{"formula": "Li4Rh2AlGa", "sg": "P-4m2", "xc": "r2SCAN", "volume [Å³/atom]": 13.1}
{"formula": "Y3Ni2CuAl3", "sg": "P-62m", "case": "(10-10) surface plane, 18.1 Å thick layer", "xc": "r2SCAN", "computed E_gap [eV]": 0.00}
{"formula": "ZrTi6SnSi3", "sg": "R3m", "xc": "PBEsol", "volume [Å³/atom]": 16.3}
{"formula": "V2AgO6", "sg": "P-1", "case": "neutral Ag monovacancy, 36 atoms/cell", "xc": "HSE06", "computed largest gap near EF [eV]": 1.462, "computed E_gap (HOMO-LUMO) [eV]": 0.275, "total spin magnetic moment of the cell [Bohr magnetons]": 1, "maximum local spin moment [Bohr magnetons]": 0.301}
{"formula": "W3RuIr2", "sg": "P4/mmm", "case": "(1 0 1) surface plane, 10.7 Å thick layer", "xc": "HSE12s", "DOS within ~0.2 eV of EF [states/eV per atom]": 0.685}
{"formula": "Mg3Cd3Se4Te2", "sg": "P3m1", "case": "neutral Mg-on-Se antisite (site 2 of 4), 48-atom host supercell, chemical potentials taken from the elemental phases", "xc": "LDA", "remark": "doubtful: it includes the strain energy of another functional's geometry", "defect formation enthalpy ΔHf [eV]": 4.71}
{"formula": "ordered In0.75Al0.25As0.25Sb0.75", "sg": "P3m1", "case": "neutral As-on-Sb antisite (site 1 of 3), 32 atoms/cell", "xc": "r2SCAN", "DOS within ~0.4 eV of EF [states/eV per atom]": 0.046}
{"formula": "ordered IrAsTe0.25Se0.75", "sg": "R3", "xc": "r2SCAN", "volume [Å³/atom]": 18.4}
{"formula": "ordered HfS0.25Se1.5Te0.25", "sg": "Cm", "case": "2D form, 1 layer thick", "xc": "optB88-vdW", "computed E_gap [eV]": 0.38}
{"formula": "NbW3Mo2", "sg": "P4/mmm", "case": "V substituting for W (next to 8 W), 1 in 12", "xc": "r2SCAN", "substitution energy E_sub [eV]": -0.33}
{"formula": "Zn3Mo2O9", "sg": "P21/m", "case": "Cd substituting for Zn (site 3 of 3), 1 in 6", "xc": "B1WC", "computed largest gap near EF [eV]": 4.358, "computed E_gap (HOMO-LUMO) [eV]": 4.358}
{"formula": "Sr2V2O7", "sg": "C2/m", "case": "(1 1 0) surface plane, 17.6 Å thick layer", "xc": "r2SCAN", "surface energy [J/m²]": 0.58}
{"formula": "Bi2InFeO6", "sg": "R3", "xc": "BLYP", "maximum local spin moment [Bohr magnetons]": 3.707}
{"formula": "Hf2Fe2Zn", "sg": "P4/mbm", "case": "Co substituting for Fe, 1/12 substitution", "xc": "PBEsol", "substitution energy E_sub [eV]": -0.30}
{"formula": "Bi2O2S", "sg": "C2/c", "case": "Pb substituting for Bi, 1/16 substitution", "xc": "r2SCAN", "maximum local spin moment [Bohr magnetons]": 0.179}
{"formula": "Ru2RhCoAl4", "sg": "R3m", "xc": "HSE06", "DOS within ~0.4 eV of EF [states/eV per atom]": 0.222}
{"formula": "VBr2I", "sg": "Cmcm", "case": "neutral Br monovacancy, 32-atom host supercell, chemical potentials taken from the elemental phases", "xc": "r2SCAN+D3(BJ)", "defect formation enthalpy ΔHf [eV]": 2.01}
{"formula": "W4Co8NiPt3", "sg": "I4/mmm", "xc": "r2SCAN", "D_calc [g/cm³]": 15.51, "mean nearest-neighbour distance [Å]": 2.524, "a-axis lattice constant [Å]": 7.494, "c-axis length [Å]": 7.057, "mean nearest-neighbour (NN) distance of platinum for a coordination number of 12 [Å]": 2.618, "mean nearest-neighbour (NN) distance of nickel for a coordination number of 12 [Å]": 2.542}
{"formula": "Sr5N2S2", "sg": "C2/m", "xc": "LDA", "directionally averaged hole effective mass (harmonic mean) [m_e]": 1.729}
{"formula": "hexagonal Cr2N", "case": "(10-10) surface plane, 4.1 Å thick layer", "xc": "HSE12s", "computed E_gap [eV]": 0.00, "experiment": "bulk Cr2N (P-31m): band gap = 0 eV (metallic, no gap)"}
{"formula": "ScVO4", "sg": "C2/c", "case": "Ag substituting for vanadium, 1/4 substitution", "xc": "LDA+U", "computed E_gap (HOMO-LUMO) [eV]": 0.781}
{"formula": "Mn2CoZn", "sg": "P4mm", "xc": "HSE06", "DOS within ~0.2 eV of EF [states/eV per atom]": 0.556, "spin polarisation of the electronic states near the Fermi level [%]": -51.03, "maximum local spin moment [Bohr magnetons]": 3.576}
{"formula": "Ba8Sb5Te", "sg": "I-4", "case": "neutral Ba vacancy (site 2 of 2), 28-atom cell", "xc": "PBEsol", "DOS within ~0.4 eV of EF [states/eV per atom]": 0.795}
{"formula": "W4Mo5", "sg": "I4/mmm", "case": "(110) surface, 6.7 Å film", "xc": "SOGGA", "DOS within ~0.2 eV of EF [states/eV per atom]": 0.899}
{"formula": "Ta3NbSe8", "sg": "P-3m1", "xc": "BEEF-vdW", "volume [Å³/atom]": 23.7}
{"formula": "HfSeTe", "sg": "Pm", "case": "2D form, 1 layer thick", "xc": "r2SCAN+D3(BJ)", "DOS within ~0.2 eV of EF [states/eV per atom]": 0.099}
{"formula": "SrBi2O6", "sg": "P-31m", "xc": "PBEsol", "volume [Å³/atom]": 16.0, "experiment": "volume = 15.77 Å³/atom (diffraction)"}
{"formula": "HgIn4P4S", "sg": "R3m", "case": "Sb substituting for S, 1 in 4", "xc": "r2SCAN+D3(BJ)-ATM", "substitution energy E_sub [eV]": 1.99}
{"formula": "NbMo2Se4Te2", "sg": "Cm", "case": "2D form, thickness of 2 layers", "xc": "r2SCAN+D3(BJ)", "mean nearest-neighbour distance [Å]": 2.585, "z_max − z_min of the atomic positions [Å]": 10.44, "mean interlayer d-spacing [Å]": 6.668}
{"formula": "Fe", "sg": "Fm-3m", "case": "(0 0 1) surface plane, 3.4 Å thick layer", "xc": "r2SCAN", "remark": "doubtful: it includes the strain energy of another functional's geometry", "surface energy [J/m²]": 1.61, "experiment": "Fe (bcc, Im-3m): mean surface energy = 2.1 J/m²"}
{"formula": "Zr3Ga3Al", "case": "thin (100)-oriented layer, ~10 Å thick, indexed on the ordered crystal's axes", "xc": "HSE06", "DOS within ~0.2 eV of EF [states/eV per atom]": 0.331}
{"formula": "ilmenite CdSnO3", "sg": "R-3", "case": "Si substituting for O, 1 in 24", "xc": "SevenNet-l3i5 (machine-learned potential)", "substitution energy E_sub [eV]": 4.62}